According to r2SCAN+SOC, CaInSn [No. 194] (at p = 1.5 GPa) has an atomic volume of 26.0 Å^3/atom.
At the HISS level, SnHfMoS₆ [No. 156] (at p = 2 GPa) shows a theoretical E_g of 0.00 eV.
According to SevenNet-0 (machine-learned potential), Mg₂Hg₃Zn₂S₇ [No. 160] (remark: without LO-TO splitting) has a maximum zone-center phonon frequency (no LO-TO splitting) of 331 cm⁻¹.
According to r²SCAN, rock salt zinc sulphide [No. 225] has an atomic volume of 16.2 Å^3/atom. As measured, ZnS (P63mc) has a volume of 19.81 Å³/atom (diffraction).
According to r²SCAN, WAs₂ (tungsten diarsenide) [No. 12] (biaxial ε_∥ = +0.8%, (001) plane) has a lattice parameter a of 9.151 angstrom, a cell parameter along the b axis of 3.378 angstrom, a cell parameter along the c axis of 7.689 angstrom, a crystal density of 10.73 g/cm³, a mean nearest-neighbour (NN) spacing of 2.556 angstrom and a shortest As nearest-neighbour distance of 2.455 angstrom. Measurements on WAs2 (C2/m) find a = 9.085, b = 3.318, c = 7.69 Å (powder, X-ray diffraction, on the paper's own axes).
According to HSE, Ni₂CuAl [No. 123] has a theoretical E_g of 0.00 eV.
According to HSE, Yb₂AgAuIn₄ [No. 38] (uniaxial [010] strain of +3%) has a N(E) within ~0.2 eV of E_F of 0.254 states/eV per atom.
At the GGA-PBEsol level, La₂SeO₅ [No. 39] (remark: doubtful: it includes the strain energy of another functional's geometry) shows a ΔE_f of -2.48 eV/atom.
At the HSE level, CoPt5Zn4 [P4/mmm] (+1% biaxial strain in the (001) plane) shows a net magnetic moment μ of 0.28 μB/atom.
According to DFT-LDA, PbSiC₂ [No. 25] (at p = 2 GPa) (remark: doubtful) has an avg. Fermi velocity v_F of 6.935 10⁵ m/s.
At the PBEsol+DMFT level, Hf₄CrFe₃ [No. 123] shows a largest long-lived d-shell local moment in the paramagnetic state of 1.459 μB, a max. instantaneous d moment of 2.407 μB and a quasiparticle mass enhancement factor m*/m_b of 1.990.
According to SevenNet-0 (machine-learned potential), CsOsF₆ (cesium hexafluoroosmate(V)) [No. 166] has a lowest Γ-point phonon frequency excluding acoustic modes (imaginary reported as negative) of -41.85 cm⁻¹.
At the GGA-PBEsol level, Pb₂Cd₂SnSe₅ [No. 160] (ordered, space group R3m, 12% unlike pairs) shows an atomic volume of 25.5 Å^3/atom.
According to r²SCAN, MoMnIrGe [No. 216] (remark: doubtful) has a transverse sound velocity v_t of the polycrystalline aggregate of 2.809 km s⁻¹ and a Debye temperature from elastic wave velocities of 387.3 K.
According to GGA-PBEsol, Ag₂AsPO₆ [No. 12] has a ΔE_f of -1.22 eV/atom.
According to PET-OMat-S (machine-learned potential), AuSi₄Sb₂ [No. 12] has an atomic volume of 22.1 Å^3/atom.
According to PET-OMat-S (machine-learned potential), Cu₂HgSnSeTe₃ [No. 40] has a lowest Γ-point phonon frequency excluding acoustic modes (imaginary reported as negative) of 26.44 cm⁻¹.
At the DFT-LDA level, NaCl-type neptunium monotelluride shows a net magnetic moment μ of 2.18 μB/atom.
According to r²SCAN, NiCu₁₅ [No. 187] has a ΔE_f of 0.02 eV/atom.
At the r2SCAN+D3(BJ) level, C₁₄H₁₀Ga₂Cl₄O₄ [No. 2] shows a ΔE_f of -0.54 eV/atom.
According to r2SCAN+SOC, Nb₆CuAsP [No. 174] (biaxial ε_∥ = +2.4%, (0001) plane) has a N(E) within ~0.2 eV of E_F of 0.813 states/eV per atom, a total energy per atom referenced to zero strain of 13.49 meV per atom and a mean in-plane stress (negative in compression) of 5.595 GPa.
According to EAM (force field), Fe3Pt [P2/m] has a Hill-averaged shear modulus G_H of 94.36 GPa, a Hill Young's modulus E_H of 250.7 GPa, a Poisson's ratio (Voigt–Reuss–Hill average) of 0.328, a v_L (polycrystal) of 5.330 km s⁻¹, a transverse sound velocity v_t of the polycrystalline aggregate of 2.695 km s⁻¹ and a Debye temperature from elastic wave velocities of 397.5 K.
At the HSE level, TaNb2Cu2Al7 [Cm] shows a N(E) within ~0.4 eV of E_F of 0.383 states/eV per atom.
According to PET-OMat-S (machine-learned potential), Nb3InC [Cmcm] has a ΔE_f of -0.30 eV/atom.
At the HSE level, Ba₂Zn₂PSbO [No. 8] shows a theoretical minimum direct band gap of 1.067 eV and a hole eff. mass (directional harmonic avg.) of 0.281 m_e.
According to r2SCAN+D3(BJ), PdO₂F₂ [No. 2] (biaxial ε_∥ = +1.6%, (100) plane) has an effective mass of electrons of 2.05 m_e.
According to PET-OMat-S (machine-learned potential), Al7P6Sb [Cm] (+1.5% uniaxial strain along [010]) has a total energy per atom referenced to zero strain of 1.480 meV per atom and an applied uniaxial stress (σ > 0 for tension) of 1.474 GPa.
According to rVV10, C₁₁H₁₃ClN₂O [No. 2] (uniaxial [100] strain of +1.5%) (remark: doubtful) has a hole eff. mass (directional harmonic avg.) of 3.807 m_e.
According to GGA-PBEsol, M-carbon (C) [C2/m] has an atomic volume of 5.9 Å^3/atom. In the lab, C (Fd-3m) shows a volume of 5.67 Å³/atom (293 K, diffraction).
According to TASK, ordered Ga₀.₈₇₅Al₀.₁₂₅S [No. 156] has a theoretical E_g of 2.34 eV.
At the r2SCANh level, EuFCl [P4/nmm] (-1% uniaxial strain along [001]) shows a maximum local spin moment of 6.624 μB.
At the r²SCAN level, Al₇Mn₃ [No. 156] shows a crystal density of 3.854 g/cm³, a mean nearest-neighbour (NN) spacing of 2.705 angstrom, a lattice parameter a of 2.825 angstrom, a cell parameter along the c axis of 22.05 angstrom and an average nearest-neighbor distance at the 12-coordinate Al site of 2.798 angstrom.